DFT results

* ordered Cd0.5Hg0.5S (space group R-3m, #166), In at the Hg position, 1 out of 7: SCAN+rVV10 theoretical max. energy gap near EF 0.490 eV, theoretical E_LUMO − E_HOMO 0.000 eV
* ordered GaP0.25As0.75 (space group P-4m2, #115), neutral P vacancy, calculated in a cell of 32 atoms: DFT-HSE06 theoretical max. energy gap near EF 0.417 eV, theoretical E_LUMO − E_HOMO 0.000 eV [expt.: GaP0.25As0.75 (alloy, F-43m): band gap 1.72 eV (film, photoluminescence)]
* Ni3PdTiZrHfAs4 (space group P1, #1), neutral Ni vacancy (4-fold site), calculated in a cell of 33 atoms: r2SCAN0 theoretical max. energy gap near EF 0.258 eV, theoretical E_LUMO − E_HOMO 0.258 eV
* AlInZnTe4 (space group I-4, #82), Pb at the Al position, 1 out of 5: DFT-HSE06 theoretical max. energy gap near EF 0.727 eV, theoretical E_LUMO − E_HOMO 0.539 eV, total spin moment per cell 1 Bohr magnetons, largest atomic spin magnetic moment 0.127 Bohr magnetons
* ordered Cd0.75Zn0.25Se0.5Te0.5 (space group Pm, #6), neutral Cd vacancy (site 3 of 3), calculated in a cell of 32 atoms: DD-RSH-CAM (remark: doubtful: a hybrid seldom loses a moment, so this one has probably kept a false state from its start) theoretical max. energy gap near EF 1.300 eV, total spin moment per cell 0.000 Bohr magnetons, largest atomic spin magnetic moment 0.000 Bohr magnetons
* Ti2CuO5 (space group C2/c, #15), neutral O vacancy (4-fold site), calculated in a cell of 32 atoms: HISS (remark: doubtful: a hybrid seldom loses a moment, so this one has probably kept a false state from its start) theoretical max. energy gap near EF 0.707 eV, theoretical E_LUMO − E_HOMO 0.707 eV, total spin moment per cell 0.000 Bohr magnetons, largest atomic spin magnetic moment 0.804 Bohr magnetons
* ZnKSb (space group P-6m2, #187), Al at the Zn position, 1 out of 8: DFT-HSE06 theoretical max. energy gap near EF 0.811 eV, theoretical E_LUMO − E_HOMO 0.000 eV
* ordered Mg0.75Zn0.25O (space group Imm2, #44): ωB97X theoretical max. energy gap near EF 8.877 eV, theoretical E_LUMO − E_HOMO 8.877 eV